Simulation summary

Within SevenNet-l3i5 (machine-learned potential), HfTa₅N₆ (P-31m) is found to have a formation energy per atom of -1.04 eV/atom.
Within GLLB-SC, lead hafnate (Amm2) (-1.2% biaxial strain in the (100) plane) is found to have a m_e* of 0.37 mₑ.
Zn₁₀SSe₈Te (Cm) was studied in PBE (remark: doubtful: it includes the strain energy of another functional's geometry), where its formation energy per atom equals -0.67 eV/atom.
Within PBE, LaFe₂Si₂ (I4/mmm) is found to have a formation energy per atom of -0.62 eV/atom.
Within r²SCAN, Cd₃Pb₃S₅Se (P3m1) is found to have a V/N of 30.2 Å³/atom.
KBC₇ (Amm2) was studied in PET-OMAD-S (machine-learned potential), where its lowest optical-branch frequency at the BZ center (negative for an imaginary mode) equals 62.56 1/cm.
Ru2Rh (Cmcm) was studied in PBEsol, where its average DOS within approximately ±0.2 eV of the Fermi level equals 0.859 states/eV per atom.
As measured, InN (F-43m) has a highest zone-centre phonon of 457 cm⁻¹ (film, Raman scattering). Within PET-MAD-S 1.6+D3(BJ) (machine-learned potential), wurtzite indium nitride (P6₃mc) (-2.25% biaxial strain in the (10-10) plane) (remark: without LO-TO splitting) is found to have a highest phonon wavenumber at q = 0 (without LO–TO splitting) of 593 1/cm.
In the lab, NiSi (Pnma) at ambient pressure shows a volume of 12.09 Å³/atom (diffraction). Within PBE, nickel monosilicide (Pmmn) (at 4 GPa) is found to have a V/N of 11.4 Å³/atom.
Within PET-OMat-S (machine-learned potential), TaIrSi2 (Pmn21) (-1.5% biaxial strain in the (001) plane) is found to have a V/N of 14.3 Å³/atom.
Within rigid-ion Morse (force field), beta-K2SO4-type barium orthosilicate (+0.75% biaxial strain in the (010) plane) is found to have an energy relative to the unstrained structure of 0.768 meV atom⁻¹ and an average in-plane normal stress (+ tensile, − compressive) of 0.983 GPa.
Sc₂ZrGeO₇ (Cmc2₁) was studied in SevenNet-0+D3(BJ) (machine-learned potential), where its V/N equals 11.9 Å³/atom.